DFT results

TiRu2RhAl2 (No. 65)
functional: DFT-PBEsol
V/N: 13.5 A^3/atom

Zr2C (No. 164)
functional: DFT-HSE06
V/N: 17.3 A^3/atom

HgBi2 (No. 164)
functional: DFT-HSE06
V/N: 34.4 A^3/atom

Cd7S2Se2Te3 (R3m)
functional: DFT-HSE06
V/N: 30.5 A^3/atom

Ca2MoO5 (No. 5)
functional: DFT-HSE06
V/N: 15.1 A^3/atom

ordered In0.6Ga0.4P0.6Sb0.4 (No. 160), +1% uniaxial strain along [1-100]
functional: DFT-PBEsol
V/N: 26.8 A^3/atom

LuSc2S3 (No. 164)
functional: DFT-r2SCAN
V/N: 18.2 A^3/atom

TiCo2Ni (No. 123)
functional: MACE-MPA-0 (machine-learned potential)
V/N: 11.8 A^3/atom

PtCo4Pd (No. 10)
functional: r2SCAN+rVV10
V/N: 12.3 A^3/atom

ordered Sb0.5As1.5Ga0.5Al0.5 (No. 20)
functional: MACE-MPA-0 (machine-learned potential)
remark: doubtful: it relaxed to a cell whose proportions differ from the given one's by over 8%
V/N: 26.6 A^3/atom

LuGa3Al2 (P-3m1)
functional: r2SCAN-L
V/N: 17.9 A^3/atom

Nb3In (No. 63)
functional: DFT-r2SCAN
V/N: 18.7 A^3/atom
experimental value: Nb3In (Pm-3n): volume 18.64 Å³/atom (diffraction)

BaSrCaFeO6 (No. 216)
functional: DFT-r2SCAN
V/N: 13.5 A^3/atom

HfZr2PbO8 (No. 121)
functional: DFT-r2SCAN
V/N: 11.7 A^3/atom

Ta2CoIr3 (R-3m)
functional: DFT-PBEsol
V/N: 14.8 A^3/atom

SrMgIn2 (No. 225)
functional: mBEEF
V/N: 27.9 A^3/atom

Ta2Mn (I4/mmm)
functional: AM05
V/N: 15.1 A^3/atom

V3MoN4 (No. 187)
functional: SOGGA11
V/N: 9.0 A^3/atom

Rb3ClI2 (P-3m1)
functional: AM05
V/N: 46.3 A^3/atom

SrLaAg2As2 (No. 164)
functional: DFT-PBEsol
V/N: 23.6 A^3/atom

YPd (Cmcm)
functional: rev-vdW-DF2
V/N: 22.0 A^3/atom

W3VSe4Te4 (No. 25)
functional: r2SCAN+rVV10
V/N: 23.2 A^3/atom

MgPSe3 (No. 148)
functional: MACE-MPA-0+D3(BJ) (machine-learned potential)
V/N: 23.9 A^3/atom
experimental value: volume 23.91 Å³/atom (diffraction)

ordered LiNaSe0.5Te0.5 (No. 99)
functional: PBEsol+SOC
V/N: 23.5 A^3/atom